## Cs2AgCuI4 (space group P-4m2, #115)
r2SCAN+rVV10 results
ρ: 5.17 g/cm³
E_compound − E_competing phases: 25 meV/atom
E_coh: 2.83 eV per atom

## Tl2Ge2Se5 (space group C2/c)
r2SCAN+rVV10 results
theoretical minimum direct energy gap: 1.79 eV

## Zr3AsSe3 (space group P3m1, #156)
r2SCAN meta-GGA results
remark: the magnetic order is undecided
maximum local magnetic moment: 0.18 μ_B
saturation magnetic polarisation Js: 0.00 T
absolute value of the spin polarization at EF: 0.0 %
ferromagnetic stabilization energy relative to the lowest competing magnetic order: -1 meV per magnetic atom

## YSiTe3 (space group R-3, #148)
optB86b-vdW results
theoretical minimum direct energy gap: 1.09 eV

## NaBi3O4I2 (space group Amm2, #38)
HSE06 with spin-orbit coupling results
direct–fundamental bandgap difference ΔEg in HSE06 with SOC: 0.23 eV
valley splitting at the valence band maximum (HSE06): 8 meV

## Sr2(CO3)(SeO3) (space group P2_1/m, #11)
HSE06 hybrid DFT results
theoretical band gap Eg: 5.93 eV

## NiPd4GaAs (space group P4/mmm)
r2SCAN meta-GGA results
ρ: 10.09 g/cm³
E_compound − E_competing phases: 51 meV/atom
E_coh: 4.24 eV per atom
total DOS at the Fermi energy: 0.16 per eV per atom

## Zn2NBr (space group Ima2)
r2SCAN meta-GGA results
theoretical minimum direct energy gap: 2.21 eV
experiment: Zn2NBr (Pna21): band gap 3.28 eV